First-principles data

| Formula | Space group | Case | Functional | Remark | Result | expt. |
|---|---|---|---|---|---|---|
| C2 Si1 Sn1 | P3m1 | P3m1 site ordering, fraction of unlike pairs = 12% | PBEsol | - | ρ 5.421 g/cm^3; average nearest-neighbor distance ⟨dNN⟩ 1.984 Å; a-axis length 3.322 Å; cell parameter along the c axis 21.90 Å | - |
| GeSi2 | Imma | - | PBEsol | - | frequency of the lowest Γ-point optical mode (negative values denote imaginary frequencies) 97.65 cm-1 | - |
| Al1 As1 In1 Sb1 | Ima2 | Cm ordered phase | PBEsol | - | mean atomic volume 28.5 Å³ per atom | - |
| 27R-SiC | R3m | - | PBEsol | - | mean atomic volume 10.3 Å³ per atom | volume 10.34 Å³/atom (27-layer polytype, diffraction) |
| N2 Nb1 Ti1 | P4/mmm | +2% isotropic strain within the (100) plane | rev-vdW-DF2 | - | computed bandgap 0.00 eV | - |
| Au1 Cu3 O12 V4 | R3̄ | - | PBE+U | - | largest atomic spin magnetic moment 1.070 μB | - |
| O7 Tl4 V2 | P3̄m1 | - | r2SCAN | - | total magnetic moment per atom 0.00 μB per atom | - |
| Sn5GeSi4 | Imm2 | -3% biaxial strain in the (001) plane, other dimensions held | LDA | doubtful | E_strain 23.88 meV per atom | - |
| Ge4 Ni7 Pd1 Si4 | Pm | -0.8% uniaxial strain parallel to [001] | PBEsol | - | near-Fermi-level density of states (DOS, window half-width ≈ 0.4 eV) 0.287 states/eV per atom; E_strain 0.305 meV per atom; σ_uniaxial (tensile > 0) -1.025 GPa | - |
| Cl1 Hg1 | I4/mmm | -2% isotropic strain within the (100) plane | rev-vdW-DF2 | - | mean atomic volume 27.4 Å³ per atom | unstrained Cl1 Hg1 (I4/mmm): volume 27.35 Å³/atom (diffraction) |
| GeSi2C3 | I-4m2 | - | PET-OMat-S (machine-learned potential) | - | frequency of the lowest Γ-point optical mode (negative values denote imaginary frequencies) 232.6 cm-1 | - |
| Hf4 Se10 Zr1 | - | freestanding sheet, isotropic in-plane strain of +4.8% | r2SCAN | - | ionization potential 6.34 eV | - |
| Cd3 Cu2 P10 | R3m | +1% uniaxial strain parallel to [11̄00] | PBE | - | mean atomic volume 20.0 Å³ per atom | - |
| Al1 Au1 O2 | R3̄m | P = 1.5 GPa | PBE+D3 | - | mean atomic volume 10.9 Å³ per atom | - |
| Co8 Pd1 Ru1 | P2/m | -3% isotropic strain within the (010) plane | PBEsol | - | computed bandgap 0.00 eV | - |
| Ga2 In1 Sb3 | Imm2 | - | PBE | - | heat of formation -0.14 eV per atom | - |
| Al1 Ga3 N4 | P3m1 | +1.6% uniaxial strain parallel to [0001] | PBEsol+D3 | - | computed minimum direct energy gap 2.221 eV | Al1 Ga3 N4 (alloy, P63mc): band gap 3.95 eV (film, 106 nm, 300 K, spectroscopic ellipsometry) |
| beta′-AgZn | Pm3̄m | - | LAK | - | near-Fermi-level density of states (DOS, window half-width ≈ 0.2 eV) 0.234 states/eV per atom; average band velocity magnitude at EF 15.19 10⁵ m/s | - |
| InLiO | P4/mmm | - | LDA | - | mean atomic volume 12.8 Å³ per atom | - |
| CuSn | Pm-3m | - | r2SCAN | - | near-Fermi-level density of states (DOS, window half-width ≈ 0.2 eV) 0.378 states/eV per atom; average band velocity magnitude at EF 13.45 10⁵ m/s | - |
| As2 Ga1 In2 P1 | P3m1 | - | PET-MAD-S 1.6 (machine-learned potential) | without LO-TO splitting | maximum zone-center phonon frequency (no LO-TO splitting) 347 cm-1 | - |
| Au1 Cu2 Sn1 | Amm2 | -1% isotropic strain within the (001) plane | PBE | - | near-Fermi-level density of states (DOS, window half-width ≈ 0.2 eV) 0.289 states/eV per atom; E_strain 0.653 meV per atom; average in-plane normal stress (+ tensile, − compressive) -0.560 GPa | - |
| Cl1 Pb2 Sb1 | P3m1 | - | r2SCAN | - | me* 0.36 m_e | - |
| tausonite (SrTiO₃) | - | -1.5% uniaxial strain parallel to [001] | LAK | - | computed bandgap 2.38 eV | unstrained SrTiO3 (Pm-3m): band gap 3.2 eV (powder, photoelectrochemical photocurrent spectrum) |